{"compound": "SnS2 (tin disulfide)", "system": "2D sheet", "method": "DFT-PBE", "valence band maximum below the vacuum level [eV]": 6.86}
{"compound": "hcp osmium", "experiment": "volume = 13.98 Å³/atom (diffraction)", "method": "DFT (LDA)", "atomic volume [Å³/atom]": 13.8}
{"compound": "Mo3Co3Ge2Si", "space_group": "P-6", "method": "DFT (LDA)", "formation energy per atom [eV/atom]": -0.27}
{"compound": "RbGeI3", "space_group": "Pm-3m", "method": "RPBE", "Hill shear modulus [GPa]": 8.63, "Hill-averaged Young's modulus [GPa]": 21.78, "stiffness matrix element C11 [GPa]": 33.32, "stiffness matrix element C12 [GPa]": 6.25, "stiffness matrix element C44 [GPa]": 6.33}